MgZnNa4Si2Se8 (Amm2)
functional: hybrid DFT (HSE06)
calculated VBM–CBM gap: 2.18 eV

Pd5Au7 (C2/m), (100) surface, 6.4 Å film
functional: EAM (force field)
surface energy σ: 1.27 J/m^2

Zr2Ti2SeS7 (Cm)
functional: r²SCAN+D3(BJ)
calculated VBM–CBM gap: 0.48 eV

InGa5P3As3 (Pmm2), Sn(As) center (site 1 of 2), 1 in 6
functional: hybrid DFT (HSE06)
calculated largest eigenvalue gap in the neighborhood of the Fermi level: 0.309 eV
calculated energy gap between occupied and unoccupied states: 0.000 eV

Ca4MgAg5 (P4/mmm), Cd substituting for Mg, 1 in 4
functional: DFT (LDA)
remark: doubtful: it includes the strain energy of another functional's geometry
ΔE_sub: 0.21 eV

PtGaSi (101) surface (P4/nmm), 10.1 Å film
functional: rev-vdW-DF2
remark: doubtful: it includes the strain energy of another functional's geometry
surface energy σ: 1.07 J/m^2

TaNb6C2N5 (P-6m2)
functional: hybrid DFT (HSE06)
elastic tensor component C33: 860.0 GPa
elastic tensor component C44: 187.1 GPa
Hill-averaged Poisson ratio: 0.229

Mg3Zr2 (R-3m), Ti substituting for Zr, 1 in 14
functional: TM
mean density of states in a window of roughly ±0.4 eV centred on EF: 0.776 states/eV per atom

LaScP (I4/mmm)
functional: DFT (r2SCAN)
cell volume per atom: 23.7 Å3/atom

SrAgAuSiTe3Se (P1)
functional: PET-OMat-S (machine-learned potential)
elastic Debye temperature θD: 122.0 K

SrTiO3 (010) surface (P21/m), 5.8 Å film
functional: HSE12s
calculated lowest direct band-gap energy E_dir: 5.210 eV
experiment: bulk SrTiO3 (Pm-3m): smallest direct gap 3.85 eV (spectroscopic ellipsometry at room temperature)

LaYSbO2 (I4mm), (100) surface, 3.9 Å film
functional: DFT (r2SCAN)
work function: 3.93 eV